DFT-PBE run on In (Fm-3m) finished: a-axis lattice constant = 4.789 Å, density ρ = 6.943 g/cm³, average nearest-neighbor distance ⟨d_NN⟩ = 3.386 Å, smallest interatomic separation = 3.386 Å [expt.: In (face-centred tetragonal, I4/mmm): density = 7.3 g/cm³ (293.2 K)]
DFT-PBE run on InGa4AlSb6 (P3m1), Hg substituting for Ga (site 2 of 4), 1 in 12 finished: a-axis lattice constant = 4.454 Å, c lattice constant = 21.82 Å, doped-site bond distance d_avg, averaged over the 4 nearest neighbours = 2.807 Å, atomic volume change ΔΩ/Ω_0 = 0.777 %
r2SCAN+D3(BJ) run on SnPt2S6 (P-31m) finished: a-axis lattice constant = 6.177 Å, c lattice constant = 5.677 Å, density ρ = 6.207 g/cm³, average nearest-neighbor distance ⟨d_NN⟩ = 2.409 Å, mean layer spacing = 5.677 Å
DFT-PBEsol run on Ca2ZnN2 (I4/mmm) finished: a-axis lattice constant = 3.550 Å, c lattice constant = 12.46 Å, density ρ = 3.670 g/cm³, average nearest-neighbor distance ⟨d_NN⟩ = 2.044 Å, average distance from Ca to its 5 nearest neighbors = 2.490 Å [expt.: a = 3.583, c = 12.658 Å (powder X-ray diffraction)]
DFT-PBEsol run on RuIr (P-6m2), Fe substituting for Ru, 8.33% Fe finished: a-axis lattice constant = 2.706 Å, c lattice constant = 4.297 Å, doped-site bond distance d_avg, averaged over the 12 nearest neighbours = 2.671 Å, atomic volume change ΔΩ/Ω_0 = -0.586 %
DFT-PBEsol run on ordered In0.5Ga0.5S (Pmn21) finished: a-axis lattice constant = 3.797 Å, cell parameter along the b axis = 10.20 Å, c lattice constant = 4.358 Å, density ρ = 4.891 g/cm³, average nearest-neighbor distance ⟨d_NN⟩ = 2.432 Å, smallest interatomic separation = 2.338 Å
DFT-PBE run on Na3ScCl6 (P21/c), Ti dopant on a Sc site (Ti_Sc), 1 in every 4 substituted finished: a-axis lattice constant = 6.775 Å, cell parameter along the b axis = 7.191 Å, c lattice constant = 12.10 Å, doped-site bond distance d_avg, averaged over the 6 nearest neighbours = 2.449 Å, atomic volume change ΔΩ/Ω_0 = -0.641 %
PBE+D3(BJ) run on ordered GaTe0.5S0.5 (P-6m2), Zn dopant on a Ga site (Zn_Ga) (next to 1 Ga and 3 Te), with 25% zinc and +1.5% equibiaxial strain parallel to (0001) in the ordered crystal's frame finished: a-axis lattice constant = 3.907 Å, c lattice constant = 15.64 Å, doped-site bond distance d_avg, averaged over the 4 nearest neighbours = 2.544 Å, atomic volume change ΔΩ/Ω_0 = -1.192 %
PBE+D3(BJ) run on 2H β-gallium selenide, Ge dopant on a Ga site (Ge_Ga), -0.8% (0001) epitaxial strain, dopant fraction 1/16 finished: a-axis lattice constant = 3.737 Å, c lattice constant = 16.14 Å, doped-site bond distance d_avg, averaged over the 4 nearest neighbours = 2.537 Å, atomic volume change ΔΩ/Ω_0 = -0.113 %
DFT-PBEsol run on rutile-type osmium dioxide, H dopant on an O site (H_O), 1 in every 16 substituted finished: a-axis lattice constant = 4.479 Å, c lattice constant = 3.158 Å, doped-site bond distance d_avg, averaged over the 3 nearest neighbours = 1.934 Å, atomic volume change ΔΩ/Ω_0 = -0.733 %
DFT-PBEsol run on Sc3InAlN5 (I4mm) finished: a-axis lattice constant = 3.150 Å, c lattice constant = 22.23 Å, density ρ = 5.219 g/cm³, average nearest-neighbor distance ⟨d_NN⟩ = 2.130 Å, smallest interatomic separation = 2.021 Å
DFT-PBE run on VSi2 (vanadium disilicide), thin film exposing the (0001) face, with a thickness of about 8 Å (remark: doubtful) finished: a-axis lattice constant = 4.577 Å, cell parameter along the b axis = 7.928 Å, average nearest-neighbor distance ⟨d_NN⟩ = 2.482 Å, z_max − z_min of the atomic positions = 6.474 Å
DFT-PBE run on Ni2MgSn (Fm-3m) finished: a-axis lattice constant = 6.179 Å, density ρ = 7.330 g/cm³, average nearest-neighbor distance ⟨d_NN⟩ = 2.676 Å, average distance from Mg to its 8 nearest neighbors = 2.676 Å [expt.: a = 6.109 Å (Cu2AlMn type (L21))]
DFT-r2SCAN run on AlBN2 (Pmc21), Pb substituting for Al, 1 in 8 finished: a-axis lattice constant = 2.854 Å, cell parameter along the b axis = 5.107 Å, c lattice constant = 4.621 Å, doped-site bond distance d_avg, averaged over the 4 nearest neighbours = 2.177 Å, atomic volume change ΔΩ/Ω_0 = 4.711 %
DFT-PBEsol run on ordered GaSe0.5Te0.5, nanosheet finished: a-axis lattice constant = 3.907 Å, average nearest-neighbor distance ⟨d_NN⟩ = 2.505 Å, z_max − z_min of the atomic positions = 4.894 Å, average distance from Te to its 3 nearest neighbors = 2.626 Å
DFT-PBE run on m-hafnium oxide finished: a-axis lattice constant = 5.167 Å, cell parameter along the b axis = 5.218 Å, c lattice constant = 5.343 Å, lattice angle β of the conventional cell = 99.73 degrees [expt.: a = 5.116, b = 5.172, c = 5.295 Å (on the paper's own axes)]